| Crystal | Space group | System | Functional | Remark | Result | experimental value |
|---|---|---|---|---|---|---|
| MgMnCu$_2$N | P4/mmm, no. 123 | - | DFT (PBEsol) | - | average DOS within approximately ±0.4 eV of the Fermi level 0.396 states/eV per atom; largest atomic spin magnetic moment 2.418 μB | - |
| V2NbCu3 | P4/mmm | on the lattice of V2NbIr3 | HSEsol | - | average DOS within approximately ±0.2 eV of the Fermi level 0.784 states/eV per atom | - |
| Ti$_2$SnMoS$_8$ | Pmm2, no. 25 | - | r2SCAN+rVV10 | - | R at 589 nm 34.40 %; real part of the complex refractive index at 589 nm 3.193; real part of the complex refractive index at 193 nm 1.851; k at 193 nm 1.909 | - |
| AgAu$_5$Ga$_2$Bi$_2$ | P3m1, no. 156 | - | OFR2 | - | average DOS within approximately ±0.2 eV of the Fermi level 0.378 states/eV per atom | - |
| SrAg$_2$Sn$_3$ | P6/mmm, no. 191 | - | PET-OMat-S (machine-learned potential) | - | mean atomic volume 27 Å³ per atom | - |
| Nb$_2$Ti$_3$Cu$_4$ | P-3m1, no. 164 | - | DFT (PBEsol) | - | lowest Γ-point phonon frequency excluding acoustic modes (imaginary reported as negative) 44.54 cm⁻¹ | - |
| ordered Hg$_{0.5}$Cd$_{0.5}$S$_{0.5}$Te$_{0.5}$ | R3m, no. 160 | - | revTPSS | - | mean atomic volume 31 Å³ per atom | - |
| C$_4$H$_7$I$_2$NS$_2$ | Cc, no. 9 | uniaxially strained by +0.8% along [010] | r2SCAN-L | - | calculated bandgap 2.3 eV | - |
| ordered In$_{0.25}$Ga$_{0.25}$Al$_{0.5}$Sb | P222, no. 16 | shear strain of +3.38% between the [010] and [100] directions | WC | - | calculated bandgap 0.0 eV | - |
| MnGa$_4$ | Im-3m, no. 229 | shear strain of +3% between the [110] and [001] directions | HISS | not the ground state | average DOS within approximately ±0.2 eV of the Fermi level 0.334 states/eV per atom; spin polarization near the Fermi level 21.15 %; largest atomic spin magnetic moment 3.137 μB | unstrained MnGa4 (cubic PtHg4 type, Im-3m): ordered moment = 0.8 μB (for Mn, 1.5 K, neutron powder diffraction) |
| Ge$_7$C | Pmm2, no. 25 | - | GFN1-xTB (tight binding) | without LO-TO splitting | ω$_{max}$(Γ) 437 cm⁻¹ | - |
| C$_{16}$H$_{12}$N$_2$O$_8$PtS$_4$ | P-1, no. 2 | at 8 gigapascals | HISS+SOC | doubtful | m$_h$* (harmonic average over directions) 4.838 mₑ | - |
| Ti4Ni5Ga | P4/mmm | - | PET-OMat-S (machine-learned potential) | - | mean atomic volume 13 Å³ per atom | - |
| GaAl4P4As | R3m | - | DFT-LDA | - | mean atomic volume 20 Å³ per atom | - |
| Li$_2$BaSnSTeSe$_2$ | Cm, no. 8 | - | MACE-MPA-0 (machine-learned potential) | without LO-TO splitting | ω$_{max}$(Γ) 315 cm⁻¹ | - |
| ordered Ba$_{0.5}$Sr$_{0.5}$Se$_{0.75}$Te$_{0.25}$ | I4/mmm, no. 139 | at 4 gigapascals | TM | - | m$_h$* (harmonic average over directions) 0.409 mₑ | - |
| Cr2AlC | R3m | - | r2SCAN meta-GGA | - | lattice constant a 2.820 Å; cell parameter along the c axis 19.02 Å; crystal density 5.439 g/cm3; average nearest-neighbor distance ⟨d$_{NN}$⟩ 2.122 Å | Cr2AlC (211 MAX phase, P63/mmc): density = 5.24 g/cm³ |
| Hg2SSe | R3m | R3m order with 25% unlike pairs | DFT (PBEsol) | - | mean atomic volume 27 Å³ per atom | - |
| Zr$_2$TiVS$_8$ | P-3m1, no. 164 | at 1 gigapascals | DFT-LDA | - | net magnetization 0.1 Bohr magnetons per atom | - |
| SbF$_3$ | Ama2, no. 40 | - | MACE-MPA-0+D3(BJ) (machine-learned potential) | - | mean atomic volume 17 Å³ per atom | volume = 16.76 Å³/atom (diffraction) |
| Cd3ZnTe4 | P-43m | - | Stillinger-Weber (force field) | - | mean atomic volume 33 Å³ per atom | - |
| LiIr$_2$AgO$_6$ | R3, no. 146 | - | DFT-LDA | - | average DOS within approximately ±0.2 eV of the Fermi level 0.624 states/eV per atom | - |
| Sn$_3$CGe$_2$ | P-4m2, no. 115 | uniaxially strained by +1.5% along [001] | DFT (PBEsol) | - | mean atomic volume 24 Å³ per atom | - |
| Ir3Fe3Pd | Cmcm | - | r2SCAN meta-GGA | - | average DOS within approximately ±0.4 eV of the Fermi level 0.867 states/eV per atom; largest atomic spin magnetic moment 3.190 μB | - |
| SrSiS3 | Pm-3m | - | MACE-MPA-0 (machine-learned potential) | - | bulk modulus B 69 GPa | - |
| Nb$_3$VCr$_2$Co$_2$ | Fmm2, no. 42 | - | HSE06 hybrid DFT | - | average DOS within approximately ±0.4 eV of the Fermi level 0.693 states/eV per atom | - |
| MgScAl$_6$ | P4/mmm, no. 123 | biaxially strained by +0.5% in the (001) plane | DFT (PBEsol) | - | mean atomic volume 17 Å³ per atom | - |
| Zr5SSe9 | P3m1 | - | r2SCAN+D3(BJ) | - | mean atomic volume 25 Å³ per atom | - |
| CClN | I4mm, no. 107 | at 4 gigapascals | HSE06+BSE | - | lowest direct exciton binding energy 2.149 eV; lowest bright exciton energy 5.280 eV; index of refraction n at a wavelength of 589 nm accounting for electron-hole attraction 1.797 | - |
| K$_3$CrO$_8$ | I-42m, no. 121 | - | vdW-DF2 | - | net magnetization 0.1 Bohr magnetons per atom | - |
| GeH3Cl | Cmc21 | at 2 GPa | r2SCAN+D3(BJ) | - | electron effective mass 0.51 mₑ | - |
| La2Rh2SiGeN2 | Imma | at 2.5 GPa | MACE-MPA-0 (machine-learned potential) | - | mean atomic volume 17 Å³ per atom | - |